{"compound": "ZnHg3Se4", "space_group": "Cm", "method": "DFT-r2SCAN", "volume [Å³ per atom]": 27.7}
{"compound": "Au2Cu3Zn3", "space_group": "Pmmm", "system": "neutral carbon interstitial (C_i), 32-atom supercell, referenced to the pure elements", "method": "SevenNet-l3i5 (machine-learned potential)", "defect formation energy [eV]": 2.89}
{"compound": "SrMgAu2Ge2", "space_group": "P-3m1", "system": "(11-20) surface, 8.9 Å film", "method": "DFT-HSE06", "calculated VBM–CBM gap [eV]": 0.00}
{"compound": "Mg3Pd4Al2", "space_group": "P-3m1", "method": "SevenNet-0 (machine-learned potential)", "E_form [eV/atom]": -0.75}
{"compound": "KRhF6(11-20) surface", "space_group": "R-3m", "system": "t_film = 3.8 Å", "method": "SevenNet-l3i5 (machine-learned potential)", "surface energy [J/m²]": 0.13}
{"compound": "BaCaPb(101) surface", "space_group": "P4/nmm", "system": "t_film = 17.8 Å", "method": "DFT-PBEsol", "remark": "doubtful: the gap is so narrow that the bands may be crossed or inverted", "calculated VBM–CBM gap [eV]": 0.03}
{"compound": "Ba2AgO4", "space_group": "I4/mmm", "method": "r2SCAN+rVV10", "density of states within about 0.2 eV of the Fermi energy [states/eV per atom]": 0.124}
{"compound": "TiAl2", "space_group": "I41/amd", "measured": "TiAl2 (Cmmm): volume = 16.09 Å³/atom (diffraction)", "method": "DFT-PBEsol", "volume [Å³ per atom]": 15.6}
{"compound": "AlB2-type MgB2(10-11) surface", "system": "t_film = 12.7 Å", "method": "rMS-RPBEl", "density of states within about 0.2 eV of the Fermi energy [states/eV per atom]": 0.224}
{"compound": "Ca2Ir2Ga", "space_group": "Immm", "method": "DFT-r2SCAN", "E_form [eV/atom]": -0.65}
{"compound": "ScTe", "space_group": "P4/nmm", "method": "DFT-r2SCAN", "density of states within about 0.2 eV of the Fermi energy [states/eV per atom]": 0.606, "average v_F [10⁵ m/s]": 3.873}
{"compound": "In3Al2P4As(100) surface", "space_group": "C2", "system": "t_film = 18.2 Å", "method": "WC", "EA [eV]": 3.99}
{"compound": "Y3Au2Al", "space_group": "P4/mmm", "method": "PET-MAD-S 1.6 (machine-learned potential)", "modulus of rigidity (Hill average) [GPa]": 32.91, "Hill-averaged Young's modulus [GPa]": 86.39, "C11 [GPa]": 113.8, "C12 [GPa]": 61.77, "C13 [GPa]": 57.72, "C33 [GPa]": 109.8}
{"compound": "NbWTe4", "space_group": "P-3m1", "system": "neutral vacant tellurium site (Va_Te) (site 4 of 4), 48-atom supercell, referenced to the pure elements", "method": "rev-vdW-DF2", "remark": "doubtful: it includes the strain energy of another functional's geometry", "defect formation energy [eV]": 1.96}
{"compound": "TiCoPdGa", "space_group": "F-43m", "system": "Hg substituting for Ga, 1 in 8", "method": "DFT-r2SCAN", "density of states within about 0.4 eV of the Fermi energy [states/eV per atom]": 0.370, "near-E_F spin polarization [%]": 39.26, "largest local magnetic moment (spin contribution) [μ_B]": 1.583}
{"compound": "RbKPb2I6", "space_group": "R3", "system": "substitutional selenium on the iodine site (Se_I) (site 1 of 2), 1 out of 18", "method": "CAM-B3LYP", "remark": "doubtful", "calculated largest eigenvalue gap in the neighborhood of the Fermi level [eV]": 3.646, "net spin magnetic moment per cell [μ_B]": 1}